compound & space group & system & method & remark & result & experiment \\
\hline
GaAlP$_2$ & P3m1 & - & SevenNet-l3i5+D3(BJ) (machine-learned potential) & - & cell volume per atom 20 A^3/atom & - \\
Si$_2$GeSn & P3m1 & ε$_{biax}$ = -4.5% in the (0001) plane, all other strains zero & LDA & - & near-Fermi-level density of states (DOS, window half-width ≈ 0.2 eV) 0.223 states/eV per atom; strain energy per atom 51.21 meV atom⁻¹; direction-averaged in-plane stress σ$_{ip}$ (positive for tension) -8.824 GPa & - \\
AlGaHfMoO$_8$ & Cm & +2.4% isotropic strain within the (010) plane & r2SCAN & - & electron effective mass 2.05 m₀ & - \\
Zr$_3$Ti$_4$N$_7$ & R3m & -1.5% [0001] uniaxial strain & PBE & - & lattice parameter along the a axis 3.132 Å; c 52.53 Å; mass per unit volume 6.285 g/cc; avg. NN distance r$_{NN}$ 2.185 Å; minimum distance from Zr to its nearest neighbors 2.251 Å; distance from Zr to its farthest first-shell neighbor 2.261 Å & - \\
Nb$_4$Pd$_3$P$_8$ & P-4m2 & at p = 3 GPa & PBE & - & ΔV/V$_0$ -1.789 % & - \\
SrHfO$_3$ & P4mm & - & r2SCAN+rVV10 & doubtful & calculated VBM–CBM gap 4.3 eV & SrHfO3 (cubic perovskite, Pm-3m): band gap 6.1 eV \\
ilmenite-type LiNbO3 & R-3 & - & revTPSS & - & ΔE$_f$ -2.4 eV per atom & LiNbO3 (rhombohedral, R3c): formation enthalpy -1342 kJ/mol (powder, 298 K, oxide melt solution calorimetry with thermochemical cycle) \\
CsCl-type LiAu & Pm-3m & sheared by +3.6% between the [001] and [110] axes & RPBE & - & near-Fermi-level density of states (DOS, window half-width ≈ 0.2 eV) 0.229 states/eV per atom; Fermi-surface average of v$_F$ 11.33 10⁵ m/s; strain energy per atom 2.370 meV atom⁻¹; shear stress 1.360 GPa & - \\
SnGe$_2$Si$_5$ & P3m1 & at p = 6 GPa & GFN1-xTB (tight binding) & - & near-Fermi-level density of states (DOS, window half-width ≈ 0.2 eV) 0.127 states/eV per atom & - \\
TaNbB2 & Pm & - & PW91 & - & near-Fermi-level density of states (DOS, window half-width ≈ 0.4 eV) 0.218 states/eV per atom & - \\
RuPdNi$_2$Si$_8$ & P4/mmm & - & BLYP & - & calculated VBM–CBM gap 0.0 eV & - \\
LiHTa$_2$O$_6$ & R3 & at p = 5 GPa & optB88-vdW & - & calculated minimum direct band gap 3.585 eV & - \\
LiCaZn$_2$ & F-43m & - & RPBE & - & near-Fermi-level density of states (DOS, window half-width ≈ 0.2 eV) 0.576 states/eV per atom; Fermi-surface average of v$_F$ 4.747 10⁵ m/s; arithmetic mean of the Voigt and Reuss shear moduli 13.99 GPa; VRH Young's modulus 38.54 GPa; single-crystal elastic constant C11 64.66 GPa; single-crystal elastic constant C12 46.36 GPa & - \\
RbAgBr$_2$ & P-3m1 & - & PBE & - & directionally averaged hole effective mass (harmonic mean) 1.243 m₀ & - \\
IrO2 & P42/mnm & -1% uniaxial strain along [110] & r2SCAN+SOC & - & calculated VBM–CBM gap 0.0 eV & unstrained IrO2 (rutile, P42/mnm): band gap 0 eV (metallic, no gap) \\
InGaS2 & - & sheet, on the lattice of InGaSe2 & PBEsol & doubtful & CBM depth below vacuum 5.0 eV & - \\